Compound, Space group, System, Functional, Remark, Result, experiment
RbGaCr2O8, C2/m, -, r2SCAN meta-GGA, -, mean atomic volume 15.6 Å3/atom, -
RaBaPt₂, P6̄m2, -, r2SCAN meta-GGA, -, magnetization M 0.00 μ_B/atom, -
Li3MgZn2Sb3, Imm2, -, HSE06 hybrid DFT, -, calculated band gap 1.46 eV, -
CsSnIBr₂, Pmc2₁, -, r2SCAN+rVV10, without LO-TO splitting, highest optical phonon frequency at Γ 157 cm^-1, -
double perovskite Ca₂ScNbO₆, -, -, r2SCAN meta-GGA, -, magnetization M 0.00 μ_B/atom, -
LiCu, P4/mmm, -, r2SCAN meta-GGA, -, ΔH_f 0.04 eV per atom, -
PtI3, C2/c, -, r2SCAN+rVV10, -, magnetization M 0.00 μ_B/atom, -
Sr(IO3)2, P-3, -, r2SCAN+rVV10, -, magnetization M 0.00 μ_B/atom, -
RbInSiO₄, Pna2₁, "gap: HSE06, wavelength: 589, thickness: 500", r2SCAN+rVV10, -, calculated Kane parameter E_p for the transition across the lowest direct bandgap 0.00 eV, -
Cs₂AgYCl₆, Fm3̄m, -, DFT (PBEsol), -, mean atomic volume 29.6 Å3/atom, -
Bi₂TeF₄, R3̄m, -, r2SCAN meta-GGA, without LO-TO splitting, highest optical phonon frequency at Γ 324 cm^-1, -
Be₄ON₂, Fd3̄m, -, r2SCAN meta-GGA, -, calculated smallest direct gap 2.67 eV, -
ordered Cs₀.₅Rb₀.₅Br₃, I422, gap: G0W0, the Bethe-Salpeter equation (on r2SCAN's bands), -, "BSE-calculated electron–hole binding energy of the lowest-lying spin-singlet exciton 1.555 eV; energy of the first bright exciton relative to the lowest singlet exciton 829 meV; energy of the first non-dark singlet exciton relative to the lowest singlet 829 meV; total oscillator strength per unit volume of the lowest-energy bright exciton 10.15 per nm³; f_osc (first bright exciton, optimal polarization) 15.2 per nm³; exciton singlet–triplet splitting 563.2 meV", -
Ca₄Ga₃Si₅, Fmm2, -, "r2SCAN, for the best-conducting or the mean polarisation", above a zero of ε1 at 1.75 eV that is too damped to count, energy of the first plasmon for the polarisation of highest conductivity or averaged over polarisations 13.99 eV, -
1T-niobium ditelluride, -, -, r2SCAN meta-GGA, -, calculated band gap 0.00 eV, "NbTe2 (C2/m): band gap = 0 eV (a metal, no gap)"
Li2MgGeO4, Pmn21, temperature: 300, "Boltzmann equation in PET-MAD, on a structure that the potential relaxed and DFT didn't", -, "coherence (tunnelling) conductivity normalised to total κ_L at 300 K (BTE, MLIP force constants) 2 %; proportion of heat-carrying phonon scattering due to 4-phonon interactions at 300 K (Peierls-Boltzmann equation, machine-learning force field) 4 %; MLIP-BTE mean free path Λ_50 at 50% thermal conductivity accumulation at 300 K 53.1 nm", -